DFT results

Q: What does HSE06 give for Pt5 Si1 Zn1 (P4/mmm)?
A: The elastic constant C44 is 83.73 GPa, the Poisson's ratio from the Hill-averaged bulk and shear moduli is 0.344, the longitudinal wave velocity of the polycrystalline aggregate is 4.427 km s⁻¹, the polycrystalline transverse sound velocity is 2.158 km s⁻¹ and the Debye temperature from elastic constants is 292.1 K.

Task: estimate the r²SCAN result for Au1 In8 Sc2 (P4/mmm).
Answer: density of states N(E) averaged over approximately EF ± 0.4 eV 0.411 states/eV per atom

Q: What does PET-MAD-S 1.6+D3(BJ) (machine-learned potential) give for Hg1 Mg1 Te4 Zn2 (I-4)?
A: The atomic volume is 30.8 Å³/atom.

Q: What does OFR2 give for Au3 Lu2 Y1 (P4/mmm)?
A: The density of states N(E) averaged over approximately EF ± 0.2 eV is 0.495 states/eV per atom.

Q: What does r²SCAN give for O8 Sr2 W3 (C2/m) (-3.6% biaxial (010) strain at constant perpendicular cell length)?
A: The mean nearest-neighbour (NN) spacing is 2.052 angstrom, the distance from tungsten to the closest atom in its first coordination shell is 1.989 angstrom and the longest W–X distance (X = first-shell neighbor) is 2.127 angstrom.

Q: What does DD-RSH-CAM give for Ag2 Ba1 Se1 Si1 Te3 (Cmm2)?
A: The theoretical energy band gap is 1.29 eV.

Task: estimate the SOGGA result for Se8 Ti1 Zr3 (Cmmm).
Answer: atomic volume 24.7 Å³/atom

Task: estimate the PET-MAD-S 1.6 (machine-learned potential) result for Hf (Fm-3m).
Answer: atomic volume 22.5 Å³/atom
Experiment gives Hf (P63/mmc) a volume of 22.38 Å³/atom (diffraction).

Task: estimate the GGA-PBEsol result for Ge1 Ti1 V1 (P-62m).
Answer: net magnetization 0.19 μB/atom

Q: What does MS1 give for Ge1 S4 Si1 (I-4)?
A: The direction-averaged hole mass mh (harmonic mean) is 1.331 m_0.

Task: estimate the GGA-PBEsol result for Al4 As4 In1 Sb1 (I-4m2).
Answer: direction-averaged hole mass mh (harmonic mean) 0.173 m_0

Q: What does r²SCAN give for CsRb2I3Br6 (C2/m) (remark: doubtful)?
A: The direction-averaged hole mass mh (harmonic mean) is 1.382 m_0.

Task: estimate the WC result for Re1 Ta4 (I4/m).
Answer: density of states N(E) averaged over approximately EF ± 0.2 eV 0.805 states/eV per atom

Task: estimate the HSE06 result for inverse perovskite Ca3SnO (-1.5% [111] uniaxial strain).
Answer: theoretical smallest direct gap 0.424 eV, elastic strain energy 2.185 meV atom⁻¹ and uniaxial stress (+ tensile, − compressive) -1.955 GPa

Task: estimate the MACE-MPA-0 (machine-learned potential) result for PbCd2SeTe2 (I4/mmm).
Answer: elastic constant C44 15.66 GPa, Poisson's ratio from the Hill-averaged bulk and shear moduli 0.307, longitudinal wave velocity of the polycrystalline aggregate 3.068 km s⁻¹, polycrystalline transverse sound velocity 1.618 km s⁻¹ and Debye temperature from elastic constants 174.7 K

Q: What does optB88-vdW give for Hf1 Se6 Sn1 Zr1 (P3m1) (1 GPa)?
A: The density of states N(E) averaged over approximately EF ± 0.2 eV is 0.404 states/eV per atom.

Task: estimate the GGA-PBEsol result for Al1 Bi2 Ga1 (Pmm2) (+3% equibiaxial strain in (001)).
Answer: theoretical energy band gap 0.00 eV

Q: What does HSE06 give for Al1 Cr4 Mo1 (F-43m)?
A: The incompressibility is 256 GPa.

Q: What does HSE06 give for Cu1 F1 Sr1 Te1 (P4/nmm)?
A: The theoretical energy band gap is 2.61 eV.

Task: estimate the GGA-PBEsol result for ZrRuMnAl (F-43m) (-1.6% uniaxial strain along [001]).
Answer: crystal density 7.755 g/cm^3, mean nearest-neighbour (NN) spacing 2.672 angstrom, distance from aluminum to the closest atom in its first coordination shell 2.672 angstrom, longest Al–X distance (X = first-shell neighbor) 2.672 angstrom and mean lateral strain ε_lat 0.554 %

Task: estimate the PET-OMat-S (machine-learned potential) result for C1 N1 Rb1 (R3m).
Answer: softest optical mode frequency at q = 0 (negative if unstable) 88.18 cm^-1

Task: estimate the r²SCAN+rVV10 result for Po1 Se2 (R-3m).
Answer: elastic constant C13 14.64 GPa, elastic constant C33 30.85 GPa, elastic constant C44 9.93 GPa and Poisson's ratio from the Hill-averaged bulk and shear moduli 0.266

Q: What does HSE06 give for Ba2 La1 O6 Ta1 (R-3) (-0.75% [1-100] uniaxial strain)?
A: The c-axis lattice parameter is 14.88 angstrom, the crystal density is 7.129 g/cm^3, the mean nearest-neighbour (NN) spacing is 2.176 angstrom, the distance from oxygen to the closest atom in its first coordination shell is 2.000 angstrom, the longest O–X distance (X = first-shell neighbor) is 2.001 angstrom and the mean lateral strain ε_lat is 0.372 %.

Task: estimate the GGA-PBEsol result for Al4 Ga1 N8 Sc3 (Cm) (+2% equibiaxial strain in (010)).
Answer: atomic volume 12.1 Å³/atom

Q: What does PET-OMat-S (machine-learned potential) give for Ba4 Br10 Sn1 (I4/m)?
A: The atomic volume is 38.1 Å³/atom.

Q: What does GGA-PBEsol give for K6 O1 Se2 (P-3m1) (shear strain of +3% between the [1-100] and [0001] directions)?
A: The theoretical energy band gap is 1.67 eV.

Task: estimate the rev-vdW-DF2 result for Hf1 Se8 Ta1 Zr2 (P2/m).
Answer: atomic volume 24.1 Å³/atom

Task: estimate the PBEsol+DMFT result for Al1 Co1 Ni1 (I4mm).
Answer: theoretical energy band gap 0.00 eV

Q: What does HSE06 give for Hg2 Pb1 Te4 Zn1 (P-4m2)?
A: The crystal density is 6.741 g/cm^3, the mean nearest-neighbour (NN) spacing is 2.827 angstrom, the lattice parameter a is 4.616 angstrom, the c-axis lattice parameter is 13.69 angstrom and the average distance from the Pb site to its 4 nearest neighbors is 3.132 angstrom.

Q: What does HSE06 give for Ca2 O6 Pb1 Ta1 (R3) (remark: doubtful: it includes the strain energy of another functional's geometry)?
A: The formation energy from the elements is -2.47 eV per atom.

Task: estimate the GGA-PBEsol result for Cu2 K1 Na1 S2 (Cm) (Cm ordered phase, 64% dissimilar pairs) (remark: doubtful: it relaxed to a cell whose proportions differ from the given one's by over 8%).
Answer: E − E(Imm2 ordering) -0.013 meV atom⁻¹

Task: estimate the GGA-PBEsol result for C3 Mg2 (Pnnm) (+2% equibiaxial strain in (001)).
Answer: CBM effective mass 0.46 m_0